Computed values

| Formula | Symmetry | Case | experiment | Theory | Remark | Result |
|---|---|---|---|---|---|---|
| Al8Sb7As | Fmm2 | - | - | MS0 | doubtful | mean electron effective mass 0.32 m_e |
| tetragonal Li2MgSnSe4 | I-4, #82 | - | Li2MgSnSe4 (orthorhombic diamond-like, Pmn21): band gap 2.62 eV (powder, 300 K, UV-vis-NIR diffuse reflectance) | HSE | - | calculated band gap 2.85 eV |
| Xe | Im-3m | at 1.5 GPa | Xe (solid, Fm-3m) at ambient pressure: density 3.77 g/cm³ (solidified gas) | HSE06+D3 | - | lattice constant a 4.706 Å; density 4.184 g/cm³; mean distance to the nearest neighbour 4.076 Å; shortest distance from Xe to its first shell of neighbours 4.076 Å; longest distance from Xe to its first shell of neighbours 4.076 Å; change in volume -28.46 % |
| orthorhombic NbAlF5 | Immm, #71 | - | - | r²SCAN | doubtful: a missing or small moment may come from starting with too little spin, or none | density of states within about 0.2 eV of the Fermi level 0.941 states/eV per atom |
| rhombohedral Hg2Zn2S3Te | R3m, #160 | +0.5% biaxial strain in the (11-20) plane | - | GGA-PBEsol | - | volume 24.3 Å³/atom |
| triclinic C4H4TlI3N2 | P-1, #2 | +0.75% uniaxial strain along [010] | - | HSE06+D3(BJ) | doubtful | mean electron effective mass 1.80 m_e |
| tetragonal AgCu2F4 | P-42m, #111 | at 1 GPa | - | vdW-DF-cx | - | calculated band gap 0.00 eV |
| orthorhombic InBi2Se4 | Pbam, #55 | - | - | GGA-PBEsol | - | density 7.600 g/cm³; mean distance to the nearest neighbour 2.810 Å; lattice constant a 7.237 Å; lattice constant b 11.53 Å; lattice constant c 4.444 Å; mean distance from the Se site to its first shell of neighbours 2.937 Å |
| TaZrInAl | P4mm | - | - | r²SCAN | - | formation energy -0.25 eV/atom |
| monoclinic Pd3CoPtNi5 | Pm, #6 | +3% biaxial strain in the (001) plane, other dimensions held | - | SevenNet-l3i5 (machine-learned potential) | - | energy relative to the unstrained cell 29.65 meV/atom; mean in-plane stress, positive in tension 11.22 GPa |
| TaNb3O8F4 | Pmm2 | - | - | evGW0@r2SCAN | - | calculated smallest direct gap 3.814 eV |
| trigonal Sn2Mg2SSe3 | P3m1, #156 | - | - | mTASK | - | calculated smallest direct gap 2.361 eV |
| triclinic C14H4Br6N4 | P-1, #2 | - | - | optPBE-vdW | doubtful | mean electron effective mass 4.85 m_e |
| beta′-TaRu | - | +0.75% uniaxial strain along [001] | unstrained TaRu (P4/mmm): volume 15.37 Å³/atom (diffraction) | GGA-PBEsol | - | volume 15.5 Å³/atom |
| orthorhombic Ag2SnS2Te | Cmc21, #36 | - | - | MS0 | doubtful: it includes the strain energy of another functional's geometry | formation energy -0.17 eV/atom |
| SnTe2 | R-3m | - | - | rVV10 | - | density of states within about 0.2 eV of the Fermi level 0.676 states/eV per atom; energy relative to the pyrite structure 29.92 meV/atom |
| rhombohedral ordered Ga0.25Al0.75As | R3m, #160 | - | Ga0.25Al0.75As (alloy, F-43m): band gap 2.0 eV (300 K, indirect, Schottky barrier photoresponse) | PBEsol+D3(BJ) | - | calculated band gap 1.15 eV |
| triclinic Ag5Sn2 | P-1, #2 | - | - | r2SCAN+rVV10 | - | density of states within about 0.2 eV of the Fermi level 0.308 states/eV per atom |
| cubic H8N2ClF | F-43m, #216 | - | - | PET-MAD-S 1.6+D3(BJ) (machine-learned potential) | - | volume 7.6 Å³/atom |
| monoclinic Ru7Pb3 | C2/m, #12 | - | - | HSE | - | density of states within about 0.2 eV of the Fermi level 0.470 states/eV per atom |
| tetragonal Fe4MnPdPt4Ni2 | P4mm, #99 | - | - | HSE | - | formation energy -0.43 eV/atom |
| tetragonal Ba2OsP2 | I4/mmm, #139 | at 1 GPa | - | r²SCAN | - | net magnetic moment 0.06 μB/atom |
| rhombohedral GeCl3 | R-3, #148 | - | - | PBEsol0 | - | calculated band gap 5.54 eV |
| tetragonal ZnAl2O4 | P-42m, #111 | - | ZnAl2O4 (gahnite, Fd-3m): formation enthalpy -493.6 kcal/mol (298 K) | PBEsol+D3 | doubtful: it includes the strain energy of another functional's geometry | formation energy -2.48 eV/atom |